DFT results

We ran revPBE on ScInAl2N4 (P2/m, #10) and found that its calculated minimum direct band gap is 1.962 eV. When TiS3 (P21/m, #11) (+1.5% (001) biaxial strain, out-of-plane dimension fixed) is calculated with GFN1-xTB (tight binding) (remark: doubtful), the hole effective mass (harmonic mean over directions) is 1.213 m_0, the E_strain is 3.977 meV per atom and the direction-averaged in-plane stress σip (positive for tension) is 2.505 GPa. When unstrained TiS3 (P21/m) is measured, the hole mass is 0.37 m_e (along a, nano-ARPES). When SrAlSn (P-6m2, #187) is calculated with DFT (PBEsol), the volumetric mass density is 4.575 g/cm³, the mean distance to the closest neighbouring atom is 2.935 Å, the unit-cell edge length a is 4.571 Å, the c-axis lattice parameter is 4.681 Å and the average Sn-site bond length (3 nearest neighbors) is 2.639 Å. We ran DFT (PBEsol) on ZrMoN2 (P4/mmm, #123) and found that its density of states within about 0.2 eV of the Fermi energy is 0.662 states/eV per atom and its ⟨vF⟩ is 4.866 10⁵ m/s. When WNb2 (Fmmm, #69) is calculated with SevenNet-0 (machine-learned potential), the mean atomic volume is 18 Å3/atom. We ran TASK on PtP2 (C2/c, #15) (remark: doubtful: the k-points may have missed a band edge, or a crossing of bands) and found that its hole effective mass (harmonic mean over directions) is 0.537 m_0. When CH (P-3m1, #164) is calculated with r²SCAN+rVV10, the bulk modulus K is 86 GPa. When CuPt-ordered GaAlAs2 (uniaxially strained by -4.5% along [0001], zero transverse strain) is calculated with GFN1-xTB (tight binding), the E_strain is 17.09 meV per atom and the uniaxial tensile stress (negative in compression) is -5.486 GPa. We ran MACE-MPA-0 (machine-learned potential) on CuRh2P2I2 (F-43m) and found that its bulk modulus K is 51 GPa. We ran PBE+D3(BJ) on Te-I and found that its mean atomic volume is 32 Å3/atom. As measured, Te (P3221) has a volume of 33.77 Å³/atom (diffraction). We ran HSE06@PBE on 4H-SiC (+2.4% (0001) biaxial strain, out-of-plane dimension fixed) and found that its calculated minimum direct band gap is 4.320 eV. Experimentally, unstrained SiC (cubic, F-43m) has a smallest direct gap of 6.0 eV (300 K). We ran r²SCAN+rVV10 on TaWSe4 (C2/m, #12) (uniaxial [001] strain of +3%) and found that its calculated electronic band gap is 0.0 eV. When Ni2AgCuIn2 (Amm2, #38) is calculated with DFT (PBEsol), the enthalpy of formation is 0.0 eV atom⁻¹. We ran SevenNet-0 (machine-learned potential) on NbAg (P-6m2, #187) and found that its enthalpy of formation is 0.3 eV atom⁻¹. We ran DFT-LDA on a sheet of NbSSe (remark: doubtful) and found that its vacuum work function is 6.0 eV. When TaW2Mo2C5 (P3m1, #156) is calculated with MACE-MPA-0 (machine-learned potential), the mean atomic volume is 11 Å3/atom. We ran optB88-vdW on Hf3TiN4 (I4/mmm, #139) (+2.4% (001) biaxial strain) and found that its density of states within about 0.2 eV of the Fermi energy is 0.377 states/eV per atom. When ZnSn2GeO4 (Cm, #8) is calculated with rev-vdW-DF2, the enthalpy of formation is -1.2 eV atom⁻¹. We ran DFT (PBE) on VTi3Si2Ge2 (Pm, #6) and found that its density of states within about 0.2 eV of the Fermi energy is 0.541 states/eV per atom. We ran DFT (PBEsol) on Ge3Si3N8 (C2, #5) (uniaxially strained by -3% along [001], zero transverse strain) and found that its mean distance to the closest neighbouring atom is 1.747 Å, its d_min(Ge–first shell) is 1.816 Å and its largest Ge–ligand distance in the first coordination shell is 1.846 Å. When NaBiSn2O6 (P4/mmm) is calculated with WC, the conduction-band effective mass is 0.35 m_0. When ZrNbCN (P4mm) is calculated with PET-OMAD-S (machine-learned potential), the mean atomic volume is 11 Å3/atom. We ran SevenNet-l3i5 (machine-learned potential) on YScGaN3 (P3m1, #156) and found that its bulk modulus K is 187 GPa. When LaNaTi2O6 (P4/mmm) is calculated with DFT (PBE), the stiffness matrix element C33 is 309.4 GPa and the stiffness matrix element C44 is 81.80 GPa.